Computed values

When montroydite (mercuric oxide) (+1.5% uniaxial strain along [100]) is calculated with r2SCAN+D3(BJ), the computed band gap Eg is 1.30 eV. When unstrained HgO (montroydite, Pnma) is measured, the band gap is 1.9 eV.
We ran HSE on Sc2RuAu in Fm-3m and found that its computed band gap Eg is 0.00 eV.
We ran HSE on Sr2MnNbO6 in Fm-3m (started as I4/mmm) (remark: doubtful: the cell's symmetry or starting geometry may have kept it from a lower structure) and found that its computed band gap Eg is 0.00 eV.
When Rh2NiCuAl4 in Amm2 (on the lattice of Co2NiCuAl4) is calculated with HSE, the computed band gap Eg is 0.00 eV.
We ran r²SCAN on Cs3RbO2 in P-4m2 and found that its computed band gap Eg is 1.92 eV.
We ran HSE on Pb2CdS2Se in Imm2 and found that its computed band gap Eg is 1.02 eV.
When Ti2NbNi3Cu3Al3 in Imm2 (at 15 GPa) is calculated with optPBE-vdW, the computed band gap Eg is 0.00 eV.
When YTaN2O in Pmc21 (at 10 GPa) is calculated with GGA-PBEsol, the computed band gap Eg is 1.75 eV. In the lab, YTaN2O (alloy, Pnma) at ambient pressure shows a band gap of 2.1 eV (diffuse reflectance).